Task: estimate the PBEsol result for hexagonal Li6CS in P-6m2 (+3% biaxial strain in the (0001) plane).
Answer: density 1.374 g/cm³, shortest distance from C to its first shell of neighbours 2.061 Å and strain normal to the (0001) plane -0.279 %

Task: estimate the PBE result for cubic Ni2CuSn in Pm-3m.
Answer: theoretical band gap 0.0 eV

Q: What does PBE+D3(BJ) give for hexagonal WS2 in P63/mmc (+2% biaxial strain in the (0001) plane)?
A: The strain normal to the (0001) plane is -0.627 %.

Q: What does PBE+D3(BJ) give for monoclinic Ge5SiP6 in Cm (+2.4% uniaxial strain along [100], other dimensions held)?
A: The energy relative to the unstrained cell is 1.872 meV/atom and the uniaxial stress, positive in tension is 1.303 GPa.

Q: What does PBE give for hexagonal CoO in P63/mmc (on the lattice of FeO)?
A: The mean distance to the nearest neighbour is 2.141 Å and the mean distance from the Co site to its 6 nearest neighbours is 2.141 Å.

Measurements on MgSiO3 (enstatite, Pbca) find a band gap of 8.8 eV (300 K, normal-incidence specular reflectance).
Task: estimate the MS2 result for orthorhombic MgSiO3 in Imm2 (started as Cm).
Answer: theoretical smallest direct gap 5.135 eV

Task: estimate the rev-vdW-DF2 result for hexagonal InBN2 in P-6m2.
Answer: density of states within about 0.2 eV of the Fermi level 0.107 states/eV per atom

Q: What does PBEsol give for NiRu in R-3m (+2.4% biaxial strain in the (0001) plane)?
A: The lattice constant a is 2.668 Å, the lattice constant c is 24.35 Å, the density is 10.60 g/cm³, the mean distance to the nearest neighbour is 2.514 Å, the shortest distance from Ru to its first shell of neighbours is 2.566 Å and the longest distance from Ru to its first shell of neighbours is 2.668 Å.

Task: estimate the PBEsol result for tetragonal TaNb2Ru9 in P4/mmm (-2.4% uniaxial strain along [110]).
Answer: density of states within about 0.4 eV of the Fermi level 1.108 states/eV per atom

Task: estimate the r²SCAN result for trigonal GaAlP2 in P3m1 (at 4 GPa).
Answer: lowest optical phonon at the zone centre (negative if imaginary) 71.99 cm⁻¹

Q: What does PBE+U give for orthorhombic RbV3NbO9 in Pmn21?
A: The formation energy is -2.6 eV/atom.

Task: estimate the PBEsol result for orthorhombic GeSiO4 in Cmmm (+3% uniaxial strain along [010]).
Answer: energy relative to the unstrained cell 10.25 meV/atom and uniaxial stress, positive in tension 12.62 GPa

Q: What does revPBE give for Ca2ScNbO6 in I4/m?
A: The theoretical band gap is 3.2 eV.

Q: What does PBEsol give for monoclinic NbMoPt4Si6 in Pm (-1.5% uniaxial strain along [010])?
A: The lattice constant a is 5.495 Å, the lattice constant b is 3.478 Å, the lattice constant c is 9.245 Å, the density is 10.69 g/cm³, the mean distance to the nearest neighbour is 2.441 Å and the shortest distance from Si to its first shell of neighbours is 2.394 Å.

Task: estimate the r²SCAN result for cubic Mo2Ni in Fm-3m (at 3 GPa).
Answer: volume 15 Å³/atom

Q: What does PBEsol give for CsCdAs3O6 in R3?
A: The bulk modulus is 26 GPa.

Task: estimate the PBEsol result for tetragonal KLiH2S2 in P-4m2 (remark: without LO-TO splitting).
Answer: highest zone-center phonon frequency 2529 cm-1

Task: estimate the PBE result for trigonal Hf2NbC2N in P3m1.
Answer: density 11.36 g/cm³, mean distance to the nearest neighbour 2.257 Å, lattice constant a 3.233 Å, lattice constant c 7.881 Å and mean distance from the Nb site to its 6 nearest neighbours 2.261 Å

Q: What does PBE+D3(BJ) give for Al2SeS in P3m1 (+4.5% biaxial strain in the (0001) plane, other dimensions held)?
A: The mean electron effective mass is 0.50 m_e.

Task: estimate the r²SCAN result for O3-type NaCrS2.
Answer: lowest optical phonon at the zone centre (negative if imaginary) 149.3 cm⁻¹

Task: estimate the r²SCAN result for a 2D form of NbO2 (+0.8% uniaxial strain along a shortest lattice vector) (remark: doubtful: the cells may differ in a second way, such as a distortion that only some of them made, so their differences needn't come from the stated change).
Answer: work function 7.2 eV

Q: What does MACE-MPA-0 (machine-learned potential) give for InGaP2 in P-4m2 (on the lattice of InGaAs2)?
A: The shear modulus (Hill average) is 29.45 GPa, the Young's modulus (Hill average) is 71.02 GPa, the elastic constant C11 is 82.02 GPa, the elastic constant C12 is 9.99 GPa, the elastic constant C13 is 26.53 GPa and the elastic constant C33 is 72.18 GPa.

Task: estimate the r2SCAN0 result for cubic SrZrO3 in Pm-3m.
Answer: theoretical band gap 6.0 eV

Q: What does PBE give for monoclinic CoNiGeSi in Pm (+2% uniaxial strain along [001], other dimensions held)?
A: The density of states within about 0.2 eV of the Fermi level is 0.370 states/eV per atom, the energy relative to the unstrained cell is 3.949 meV/atom and the uniaxial stress, positive in tension is 4.600 GPa.

Task: estimate the PBE result for NbCrCSi in R3m (at 6 GPa).
Answer: lattice constant a 2.970 Å, lattice constant c 19.13 Å, density 6.306 g/cm³, mean distance to the nearest neighbour 2.166 Å and mean distance from the Nb site to its 3 nearest neighbours 2.173 Å

Q: What does PBEsol give for cubic Ge7C in P-43m (+1.5% biaxial strain in the (001) plane)?
A: The volume is 20 Å³/atom.

Q: What does rVV10 give for trigonal Re2S2SeTe in P3m1?
A: The density is 8.441 g/cm³, the mean distance to the nearest neighbour is 2.528 Å, the lattice constant a is 3.387 Å, the lattice constant c is 25.47 Å and the mean distance from the Re site to its 6 nearest neighbours is 2.542 Å.

Task: estimate the PBE result for orthorhombic HfNb3Si4 in Pmmn (remark: doubtful: it includes the strain energy of another functional's geometry).
Answer: formation energy -0.4 eV/atom

Q: What does MACE-MPA-0 (machine-learned potential) give for tetragonal Cu2TlTe2 in I4/mmm?
A: The volume is 26 Å³/atom.

Task: estimate the PET-OMat-S (machine-learned potential) result for rhombohedral Al5Sb3Bi2 in R3m.
Answer: bulk modulus 44 GPa

When LiPt2 (Fd-3m) is measured, the volume is 18.29 Å³/atom (diffraction).
Q: What does PBE give for LiPt2 in Fd-3m?
A: The volume is 17 Å³/atom.

Experiment gives unstrained KLiSe (P4/nmm) a volume of 24.62 Å³/atom (diffraction).
Task: estimate the PBEsol result for tetragonal KLiSe in P4/nmm (+1.6% uniaxial strain along [100]).
Answer: volume 24 Å³/atom